{"formula": "alumina", "sg": "Cmc21, no. 36", "xc": "r²SCAN", "V/N [Å³ per atom]": 13, "measured": "Al2O3 (R-3c): volume 8.50 Å³/atom (diffraction)"}
{"formula": "laitakarite (Bi4Se2S)", "case": "pressure: 3 GPa", "xc": "r²SCAN+D3(BJ)", "V/N [Å³ per atom]": 28}
{"formula": "AlN", "sg": "P42/mnm", "xc": "PET-MAD-S 1.6 (machine-learned potential)", "V/N [Å³ per atom]": 11, "measured": "AlN (P63mc): volume 10.43 Å³/atom (diffraction)"}
{"formula": "BN", "sg": "F-43m", "case": "-1% uniaxial strain along [111]", "xc": "PET-OMat-S+D3(BJ) (machine-learned potential)", "V/N [Å³ per atom]": 6, "measured": "unstrained BN (F-43m): volume 5.91 Å³/atom (diffraction)"}
{"formula": "HgGeF6", "sg": "R-3, no. 148", "xc": "PET-MAD-S 1.6 (machine-learned potential)", "V/N [Å³ per atom]": 13}
{"formula": "KNaBaSn", "sg": "F-43m", "xc": "B1WC", "V/N [Å³ per atom]": 35}
{"formula": "LN-type zinc metatitanate", "xc": "HSE", "V/N [Å³ per atom]": 10}
{"formula": "LuCuO2", "sg": "P63/mmc, no. 194", "case": "(10-10) in-plane biaxial strain of -1.5%", "xc": "SevenNet-l3i5 (machine-learned potential)", "V/N [Å³ per atom]": 14}
{"formula": "monoclinic cobalt diarsenide", "case": "+1% [010] uniaxial strain", "xc": "r²SCAN", "V/N [Å³ per atom]": 15, "measured": "unstrained CoAs2 (P21/c): volume 15.42 Å³/atom (diffraction)"}
{"formula": "Cu2Ge", "sg": "Fm-3m", "xc": "r²SCAN", "V/N [Å³ per atom]": 15}
{"formula": "Ni2MnCu", "sg": "C2/c, no. 15", "xc": "r²SCAN", "remark": "not the ground state", "V/N [Å³ per atom]": 12}
{"formula": "ordered HfS0.25Se1.75", "sg": "P3m1, no. 156", "xc": "rVV10", "V/N [Å³ per atom]": 25}
{"formula": "CaBe2As2", "sg": "P-3m1, no. 164", "xc": "GGA-PBEsol", "V/N [Å³ per atom]": 17}
{"formula": "CuGaAl", "sg": "F-43m, no. 216", "xc": "r²SCAN+rVV10", "V/N [Å³ per atom]": 15}
{"formula": "silicon phosphide", "sg": "P63/mmc, no. 194", "xc": "rev-vdW-DF2", "V/N [Å³ per atom]": 15, "measured": "SiP (Cmc21): volume 20.64 Å³/atom (293 K, diffraction)"}
{"formula": "oxygen", "sg": "Cmcm, no. 63", "case": "pressure: 1.5 GPa", "xc": "r²SCAN+D3(BJ)", "V/N [Å³ per atom]": 11}
{"formula": "B1 tantalum carbide", "case": "(110) in-plane biaxial strain of -0.8%", "xc": "HSE", "V/N [Å³ per atom]": 11, "measured": "unstrained TaC (Fm-3m): volume 11.04 Å³/atom (diffraction)"}
{"formula": "Pt5PdSi3", "sg": "Amm2", "xc": "GGA-PBEsol", "V/N [Å³ per atom]": 14}
{"formula": "La2GaCu3O6", "sg": "C2/m, no. 12", "xc": "vdW-DF-cx", "V/N [Å³ per atom]": 16}
{"formula": "TiTa2C2", "sg": "Immm, no. 71", "xc": "r²SCAN", "V/N [Å³ per atom]": 13}
{"formula": "NbPt", "sg": "P4/mmm, no. 123", "xc": "BEEF-vdW", "V/N [Å³ per atom]": 17}
{"formula": "YOBr", "sg": "R-3m", "xc": "optPBE-vdW", "V/N [Å³ per atom]": 22}
{"formula": "Zn3SSe2", "sg": "P3m1, no. 156", "xc": "HSE", "V/N [Å³ per atom]": 22}
{"formula": "delafossite silver aluminate", "sg": "R-3m, no. 166", "case": "(0001) in-plane biaxial strain of -1%", "xc": "GGA-PBEsol", "V/N [Å³ per atom]": 11, "measured": "unstrained AgAlO2 (P63/mmc): volume 11.09 Å³/atom (diffraction)"}